DFT results

Task: estimate the PBEsol result for TaCr2 (space group I4_1/amd, No. 141).
Answer: V/N 13 Å³ per atom
Experimentally, TaCr2 (P63/mmc) has a volume of 14.11 Å³/atom (diffraction).

Q: What does r2SCAN give for H replacing O (4-fold site) in orthorhombic magnesium metasilicate perovskite (1/24 substitution)?
A: The ΔE_sub is 7.3 eV.

Task: estimate the WC result for FeNi5As (space group P4/mmm).
Answer: calculated E_gap 0.0 eV

Q: What does r2SCAN give for a neutral Sc antisite on the Fe site (site 1 of 2) in LaScFe2O6 (space group R3, No. 146) (40-site supercell)?
A: The total spin moment ms of the cell is 35 Bohr magnetons and the largest on-site spin moment is 4.015 Bohr magnetons.

Q: What does r²SCAN+rVV10 give for NaLi2Sb (110) (space group Fm-3m, No. 225) (slab thickness = 21.5 Å)?
A: The calculated Eg (direct) is 1.293 eV.

Q: What does MACE-MPA-0 (machine-learned potential) give for the neutral Ni vacancy in Rh3Ni2 (space group I4/mmm, No. 139) (25-atom simulation cell, Ni-rich chemical potentials)?
A: The defect formation enthalpy ΔHf is 1.6 eV.

Q: What does r2SCAN give for the (11-20) surface of Sc4SnC2Se (space group P-6m2) (3.4 Å film)?
A: The mean distance to the closest neighbouring atom is 2.276 angstrom, the z_max − z_min of the slab's atomic positions is 2.619 angstrom and the separation of the closest pair of atoms is 2.069 angstrom.

Task: estimate the PBEsol+DMFT result for Hf2CoSn (100) (space group P2_1/m, No. 11) (slab thickness = 16.3 Å).
Answer: largest long-lived d-shell local moment in the paramagnetic state 0.123 Bohr magnetons, max. instantaneous d moment 1.442 Bohr magnetons and mass enhancement m*/m 1.073

Task: estimate the HSE12 result for Cs2TlAs (010) (space group Amm2, No. 38) (slab thickness = 5.6 Å).
Answer: ionisation energy 1.8 eV

Task: estimate the PBEsol result for InAl3Sb2As2 (space group P1).
Answer: calculated E_gap 0.4 eV

Q: What does rVV10 give for a 2D sheet of Ga6Te3SeS2 (space group Cm, No. 8) (1 layer thick) (remark: doubtful)?
A: The ionisation energy is 5.4 eV.

Q: What does LDA give for Cu substituting for Se in trigonal Se (space group P3121) (11.1% Cu)?
A: The calculated energy separation between the highest filled and lowest empty states is 0.000 eV.

Q: What does HISS give for Rb3CrH6 (110) (space group Fm-3m, No. 225) (slab thickness = 12.3 Å)?
A: The ionisation energy is 5.4 eV.

Task: estimate the PBEsol result for K2SrZn2Se3S (space group Cm).
Answer: conduction-band effective mass 0.24 m0

Task: estimate the WC result for Pb replacing Nb (5-fold site) in gamma-Nb4N3 (25% Pb-doped).
Answer: DOS within ~0.4 eV of EF 0.363 states/eV per atom

Task: estimate the r2SCAN result for BaAu2GaSi (100) (space group P4/nmm, No. 129) (slab thickness = 9.1 Å).
Answer: surface energy γ 0.8 J/m^2

Task: estimate the HISS result for a (110)-cut slab of TaPt5 (parent-cubic {311} orientation, thickness of about 14 Å, with replacement of the outermost platinum by palladium).
Answer: work function 4.8 eV

Task: estimate the PET-MAD-S 1.6 (machine-learned potential) result for a neutral H interstitial in Ca3Mg2Ga4 (space group C2/m) (27-atom cell, from the pure elements).
Answer: defect formation enthalpy ΔHf -0.2 eV

Q: What does PBEsol give for Sr2ZrO4 (space group Pbam)?
A: The calculated E_gap is 3.5 eV.

Q: What does PET-OMat-S (machine-learned potential) give for MgYCuP2 (space group P3m1, No. 156)?
A: The V/N is 19 Å³ per atom.

Task: estimate the HSE06 result for Cd replacing In in InAl3P4 (space group R3m, No. 160) (1/4 substitution) (remark: doubtful: it includes the strain energy of another functional's geometry).
Answer: ΔE_sub 1.3 eV

Q: What does HISS give for a 2D sheet of In2Ga2Se3Te (space group Pm, No. 6) (2 layers thick) (remark: doubtful)?
A: The electron affinity χ is 4.3 eV.

Q: What does HSE06 give for B20 osmium monosilicide (remark: doubtful: two programs disagree under PBEsol)?
A: The optical constant k at λ = 589 nm is 0.637 and the index of refraction at 193 nm is 2.885.

Task: estimate the PET-OMAD-S (machine-learned potential) result for Ti8Si2C3N (space group Cm, No. 8).
Answer: V/N 12 Å³ per atom

Q: What does SOGGA give for CsVSSe2 (space group P-1, No. 2)?
A: The net magnetization is 0.2 μB/atom.

Task: estimate the rigid-ion Morse (force field) result for Mg3MnO4 (100) (space group I4/mmm, No. 139) (slab thickness = 8.5 Å) (remark: not the ground state).
Answer: surface energy γ 1.0 J/m^2

Q: What does HSE06 give for the neutral Hg vacancy (site 1 of 2) in Cd2HgTe3 (space group P3m1, No. 156) (36-site supercell) (remark: doubtful: the k-mesh, or the interpolation on it, may be too coarse)?
A: The calculated maximum bandgap in the neighbourhood of the Fermi energy is 0.672 eV.

Q: What does PBEsol+D3(BJ) give for BaAg2Sb2 (space group P4/nmm, No. 129)?
A: The DOS within ~0.2 eV of EF is 0.345 states/eV per atom.

Q: What does LDA give for Hf replacing Nb in Nb2MoZn (space group P4/mmm, No. 123) (1/16 substitution) (remark: doubtful: it includes the strain energy of another functional's geometry)?
A: The ΔE_sub is -0.4 eV.

Task: estimate the PET-OMat-S (machine-learned potential) result for the neutral Mg vacancy in Cs2MgI4 (space group I4/mmm, No. 139) (35-atom cell, chemical potentials of the pure elements).
Answer: defect formation enthalpy ΔHf 4.3 eV

Task: estimate the r²SCAN+D4 result for AgCu9 (100) (space group C2/m, No. 12) (slab thickness = 16.2 Å) (remark: doubtful: it includes the strain energy of another functional's geometry).
Answer: surface energy γ 2.1 J/m^2

Task: estimate the HSE06 result for CsHgInCl6 (space group P312, No. 149).
Answer: conduction-band effective mass 0.66 m0